C14 YOs$_2$ [#194] was studied in HSE06, where its heat of formation equals -0.28 eV/atom. When it is measured, the formation enthalpy is -74.4 kJ/mol (powder, direct synthesis calorimetry at 1473 K).

K4Si23 [Pm-3n] was studied in PBE, where its heat of formation equals -0.02 eV/atom.

Within r2SCAN, corrected for spin-orbit coupling, monoclinic KSb (potassium antimonide) [#14] is found to have a heat of formation of -0.58 eV/atom. In the lab, it shows a formation enthalpy of -83 kJ/mol (298 K, thermochemical tables).

cubic perovskite SrTiO$_3$ was studied in RPBE, where its heat of formation equals -2.94 eV/atom. In experiments on it, the formation enthalpy is -1684 kJ/mol (cubic).

monoclinic Tl$_2$BiP$_2$S$_7$ [#15] was studied in vdW-DF3-opt2, where its heat of formation equals -0.41 eV/atom.

Within RPBE, rock-salt CoO [#225] is found to have a heat of formation of -0.48 eV/atom. When it is measured, the formation enthalpy is -239.3 kJ/mol (cubic, 298 K).

Within BEEF-vdW, with its ensemble's spread, tetragonal USi$_2$ (uranium silicide) [#141] is found to have a heat of formation of -0.40 eV/atom. Experimentally, it has a formation enthalpy of -131 kJ/mol, or -0.451 eV/atom (direct-reaction calorimetry).

vacancy-ordered double perovskite Cs2TeBr6 [Fm-3m] was studied in MS2, where its heat of formation equals -1.16 eV/atom.

Within PBE0, BaY2CuO5 [Pnma] is found to have a heat of formation of -2.85 eV/atom. Experiment gives it a formation enthalpy of -2660 kJ/mol (orthorhombic Pnma, 298 K, dissolution calorimetry).

Within PBEsol, hexagonal Co$_2$Al$_5$ intermetallic [#194] is found to have a heat of formation of -0.47 eV/atom. Measurements on it find a formation enthalpy of -70 kcal/mol, or -0.434 eV/atom (298 K).

monoclinic BiCdO$_2$Cl [#11] was studied in vdW-DF-cx, where its heat of formation equals -1.29 eV/atom.

monoclinic Ca$_4$LaO(BO$_3$)$_3$ [#8] was studied in PBEsol, where its heat of formation equals -3.04 eV/atom.

Within PET-OMat (a learned potential that was trained on PBE), at its own relaxed structure and not DFT's, tetragonal FeGa$_3$ intermetallic [#136] is found to have a heat of formation of -0.23 eV/atom. In experiments on it, the formation enthalpy is -99.2 kJ/mol (powder, 298 K, direct synthesis calorimetry).

Within B3LYP, Heusler Co$_2$TiGa is found to have a heat of formation of -0.49 eV/atom. When it is measured, the formation enthalpy is -216.8 kJ/mol (powder, 298 K, high-temperature direct synthesis calorimetry).

cubic CdIn$_2$S$_4$ (cadmium indium sulfide) [#227] was studied in PBE+D3, where its heat of formation equals -0.66 eV/atom.

Cr5Si3 [I4/mcm] was studied in PBEsol, where its heat of formation equals -0.36 eV/atom. Experimentally, it has a formation enthalpy of -50.5 kcal/mol (298 K).

olivine LiNiPO$_4$ was studied in MS2, where its heat of formation equals -2.06 eV/atom.

RuSe2 [Pa-3] was studied in HSE06+D3, where its heat of formation equals -0.75 eV/atom. In experiments on it, the formation enthalpy is -162.1 kJ/mol (298.15 K, static decomposition pressures).

Within HSE06, PbAlO(BO3) [Pnma] is found to have a heat of formation of -2.39 eV/atom.

Within SCAN, orthorhombic Tl$_2$Cu$_2$SnS$_4$ (thallium copper tin sulfide) [#72] is found to have a heat of formation of -0.38 eV/atom.

Within revPBE+D3, orthorhombic Mn$_3$B$_4$ (manganese boride) [#71] is found to have a heat of formation of -0.50 eV/atom. As measured, it has a formation enthalpy of -236.4 kJ/mol (orthorhombic, 298 K).

monoclinic K$_3$CdB$_5$O$_{10}$ [#14] was studied in vdW-DF2, where its heat of formation equals -2.46 eV/atom.

C15 ZrMo$_2$ was studied in MACE-MPA-0 (a learned potential that was trained on PBE), at its own relaxed structure and not DFT's, where its heat of formation equals -0.14 eV/atom. In experiments on it, the formation enthalpy is -0.06011 eV/atom (powder, high-temperature direct synthesis calorimetry).

Within BEEF-vdW, lillianite Pb$_3$Bi$_2$S$_6$ is found to have a heat of formation of -0.49 eV/atom.

Within RPBE, KCl (potassium chloride) is found to have a heat of formation of -1.95 eV/atom. Measurements on it find a formation enthalpy of -104.4 kcal/mol (from solid metal and gaseous halogen).

Within rVV10, Mn5Si3-type Zr$_5$Si$_3$ [#193] is found to have a heat of formation of -0.74 eV/atom. In the lab, Zr5Si3 (P63/mcm) shows a formation enthalpy of -614.2 kJ/mol (hexagonal).

Within B3LYP, marcasite FeTe2 [Pnnm] is found to have a heat of formation of 0.04 eV/atom. In the lab, it shows a formation enthalpy of -17.3 kcal/mol (ε, 298 K).

B2 LaMg [Pm-3m] was studied in PET-OMat (a learned potential that was trained on PBE), at its own relaxed structure and not DFT's, where its heat of formation equals -0.11 eV/atom. Experiment gives it a formation enthalpy of -4.3 kcal/mol (298 K).

monoclinic Bi$_4$O$_3$(BO$_3$)$_2$ [#14] was studied in B3LYP, where its heat of formation equals -1.71 eV/atom.

Within r2SCAN+D3, pyrite-type NiSe$_2$ [#205] is found to have a heat of formation of -0.35 eV/atom. Experimentally, it has a formation enthalpy of -115.5 kJ/mol (298.15 K, direct reaction calorimetry).

Within MS2, cotunnite-type SnCl2 [Pnma] is found to have a heat of formation of -1.10 eV/atom. Measurements on it find a formation enthalpy of -325.1 kJ/mol (298 K).

cubic Ni$_2$MnGa intermetallic [#225] was studied in vdW-DF2, where its heat of formation equals -0.17 eV/atom. When it is measured, the formation enthalpy is -119.2 kJ/mol, or -0.3089 eV/atom (298 K, direct reaction calorimetry).